When Cd4HgSe2Te3 [Imm2, No. 44] is calculated with r²SCAN, the min. optical phonon freq. at Γ (imag. as negative) is 19.80 cm^-1. We ran GGA-PBEsol on the indium gallium aluminum oxide In2GaAlO6 [P-6m2, No. 187] (remark: doubtful: two programs disagree under PBEsol) and found that its phonon thermal conductivity along the c-axis at 300 K is 18.57 W/(m K). We ran r2SCAN0 on Cu2In4SbAsTe4 [C222, No. 21] and found that its computed direct gap E_g,dir is 1.483 eV. When the rhenium gallium carbide Re2GaC [R3m, No. 160] is calculated with SevenNet-0 (machine-learned potential) (remark: doubtful: it relaxed to a cell whose proportions differ from the given one's by over 8%), the formation enthalpy is 0.09 eV atom⁻¹. In the lab, CsAgCl2 (Cmcm) shows an optical gap of 4.17 eV (powder, UV-vis spectrum). We ran HSE on the cesium silver chloride CsAgCl2 [R-3m, No. 166] and found that its computed E_g is 5.11 eV. When the lanthanum lutetium iron oxide LaLuFe2O6 [R32, No. 155] is calculated with GGA-PBEsol (remark: doubtful: the cell and its end members may not have kept one structure), the ΔH_mix relative to LaFeO3 (R-3c) and LuFeO3 (R-3c) is 16.19 meV per atom. We ran GGA-PBEsol on AgTlSnCl6 [P312] and found that its mean electronic dielectric constant ε_∞ is 3.726 and its directionally averaged long-wavelength refractive index is 1.930. In experiments on unstrained Pb3O4 (P42/mbc), the volume is 18.20 Å³/atom (293 K, diffraction). We ran GGA-PBEsol on Pb3O4 (lead(II,IV) oxide) [Pbam, No. 55] (biaxial ε_∥ = +1.5%, (100) plane) and found that its atomic volume is 17.0 Å³ per atom. When W3Co [Pm-3n] is calculated with HSE12s, the near-Fermi-level density of states (DOS, window half-width ≈ 0.4 eV) is 0.390 states/eV per atom, the degree of spin polarisation around E_F is -4.55 % and the max. atomic spin moment m_s is 2.610 μ_B. We ran GGA-PBEsol on In5NP3As [Imm2, No. 44] (ε = -3% along [100], all other strain components zero) (remark: without LO-TO splitting) and found that its maximum zone-center phonon frequency (no LO-TO splitting) is 427 cm^-1. We ran MACE-MPA-0 (machine-learned potential) on the hafnium zirconium nitride HfZr2N [C2, No. 5] (+1% axial strain in the [100] direction) and found that its atomic volume is 18.0 Å³ per atom. We ran LAK on ScTe (scandium monotelluride) [P-6m2, No. 187] and found that its near-Fermi-level density of states (DOS, window half-width ≈ 0.2 eV) is 1.303 states/eV per atom and its average v_F is 2.677 10⁵ m/s. We ran r²SCAN on GaSb (gallium antimonide) (biaxial ε_∥ = -1.2%, (111) plane) and found that its atomic volume is 28.3 Å³ per atom. When titania-B (+1% axial strain in the [001] direction) is calculated with rigid-ion Morse (force field) (remark: doubtful: it relaxed to a cell whose proportions differ from the given one's by over 8%), the E(ε) − E(0) is 0.319 meV per atom and the uniaxial stress (+ tensile, − compressive) is 0.702 GPa. When the Ti-Ni-Cu-Al compound TiNiCuAl [F-43m, No. 216] (P = 8 GPa) is calculated with rMS-RPBEl, the computed E_g is 0.00 eV. We ran HSE on Mg6ZnO7 [I4/mmm] (remark: doubtful: it includes the strain energy of another functional's geometry) and found that its formation enthalpy is -2.65 eV atom⁻¹. We ran r²SCAN on Ba4PTe2I [I4/mmm] and found that its atomic volume is 42.5 Å³ per atom. When NaCuF6 [R-3m] (at 1.5 GPa) is calculated with M06, the computed E_g is 3.03 eV. When SnCdTe2 [P3m1] (+1.5% biaxial strain in the (0001) plane) is calculated with r2SCAN+rVV10, the a is 4.552 angstrom, the lattice parameter c is 16.63 angstrom, the crystal density is 5.412 g/cc, the average distance from each atom to its closest neighbor is 2.851 angstrom, the distance from tellurium to the closest atom in its first coordination shell is 2.734 angstrom and the maximum distance from Te to its first-shell neighbors is 2.998 angstrom. When montroydite (mercury(II) oxide) [Pnma, No. 62] (biaxial ε_∥ = +1%, (001) plane) is calculated with PBEsol+D3(BJ) (remark: doubtful: it relaxed to a cell whose proportions differ from the given one's by over 8%), the min. optical phonon freq. at Γ (imag. as negative) is 41.92 cm^-1. When the neodymium copper germanide NdCu2Ge2 [I4/mmm, No. 139] is calculated with HSE (remark: without LO-TO splitting), the maximum zone-center phonon frequency (no LO-TO splitting) is 247 cm^-1. We ran PET-OMat-S (machine-learned potential) on the beryllium cadmium zinc sulfide BeCdZn2S4 [I-42m, No. 121] and found that its formation enthalpy is -0.82 eV atom⁻¹. We ran EAM (force field) on the Ni-Ag-Au compound Ni2AgAu [P2/m, No. 10] and found that its atomic volume is 14.4 Å³ per atom. When ZrTa2CN2 [I4mm, No. 107] is calculated with r²SCAN, the computed E_g is 0.00 eV. When the Pd-Au-Ag-Cu compound PdAuAgCu [P4mm, No. 99] is calculated with GGA-PBEsol, the elastic constant C13 is 154.6 GPa, the elastic constant C33 is 176.6 GPa, the elastic constant C44 is 74.31 GPa, the isotropically averaged Drude plasma energy is 6.731 eV, the Drude plasma frequency for light polarized in the basal plane is 6.700 eV and the c-axis unscreened plasma energy is 6.792 eV. We ran HSE06+D3(BJ) on BSe (boron monoselenide) [R-3m, No. 166] (P = 0.5 GPa) and found that its atomic volume is 15.2 Å³ per atom. When CrSi2 (P6422) is measured, the formation enthalpy is -100.5 kJ/mol (hexagonal, 298 K). When CrSi2 (chromium disilicide) [P6_422, No. 181] is calculated with PET-OMat-S (machine-learned potential), the formation enthalpy is -0.34 eV atom⁻¹. When Mg2BeHgZn2Te4S2 [P1, No. 1] is calculated with DFT-LDA (remark: doubtful: it includes the strain energy of another functional's geometry), the ΔH_mix relative to Mg2BeHgZn2Te6 (C2) and Mg2BeHgZn2S6 (C2) is 10.32 meV per atom. When the gallium aluminum phosphide Ga3AlP4 [P-4m2, No. 115] is calculated with BEEF-vdW, the atomic volume is 21.0 Å³ per atom. When the Ru-Co compound RuCo5 [Cmmm, No. 65] is calculated with DFT-LDA, the computed E_g is 0.00 eV. When Rb2GeF4Br2 [I4/mmm, No. 139] (+2.25% (100) biaxial strain, out-of-plane dimension fixed) is calculated with B3PW91, the computed E_g is 5.65 eV. When HfZr2S2Se2Te2 [Cm, No. 8] is calculated with r2SCAN+D3(BJ), the near-Fermi-level density of states (DOS, window half-width ≈ 0.4 eV) is 0.159 states/eV per atom, the maximum zone-centre vibrational frequency of the computational cell is 314.9 cm^-1 and the ΔH_mix relative to Hf3S2Se2Te2 (C2/m) and Zr3S2Se2Te2 (C2/m) is -3.596 meV per atom.